Simulation summary

V3Mo5 in Im-3m, cubic / r2SCAN meta-GGA / compression modulus: 248 GPa
ScLu2TaO7 in Cmcm / MACE-MPA-0 (machine-learned potential) / lowest optical phonon frequency at Γ (imaginary shown as negative): -198.6 cm^-1
Ta3Os in Pm-3n, cubic, +1.5% [110] uniaxial strain, lateral dimensions fixed / r2SCAN meta-GGA / ⟨d_NN⟩: 2.657 angstrom / shortest center-to-vertex distance in the Ta coordination polyhedron: 2.572 angstrom / longest Ta–X distance (X = first-shell neighbor): 3.181 angstrom
Ce2TiO6 in P-3m1 / r2SCAN+rVV10 / harmonic average of the effective mass of holes over crystal directions: 1.026 mₑ
La2SbSe in Fd-3m, cubic, under biaxial strain of -1.2% in the (001) plane / HSE06 hybrid DFT / electronic DOS in a window of about ±0.4 eV centered on the Fermi energy: 0.326 states/eV per atom
Sc2Mn4SiGeC2 in Amm2, orthorhombic, +2.25% shear deformation between [100] and [001] / CHGNet 0.3.0 (machine-learned potential) (remark: doubtful: it relaxed to a cell whose proportions differ from the given one's by over 8%) / elastic strain energy: 0.688 meV/atom / σ_shear: 0.749 GPa
Mn2FeSn in P4/mmm, tetragonal, same cell size and shape as Mn2FeGe / DFT-LDA / atomic orbital magnetic moment (most magnetic element): 0.036 μ_B
Sr2SnO4 in P42/ncm, tetragonal, under biaxial strain of +1.2% in the (001) plane / DFT (PBEsol) / mean atomic volume: 15 Å3/atom
SnInScTe4, sheet / r2SCAN meta-GGA (remark: doubtful) / E_vac − E_VBM: 4.8 eV
Ti3Ni3Si2Ge in P-6 / r2SCAN meta-GGA / mean atomic volume: 13 Å3/atom
ScPo in P63/mmc / rev-vdW-DF2 / mean atomic volume: 28 Å3/atom [measured: volume 26.50 Å³/atom (diffraction)]
BaSrLa2N2O2 in R3m, R3m order with 40% unlike pairs / SevenNet-l3i5 (machine-learned potential) / mean atomic volume: 19 Å3/atom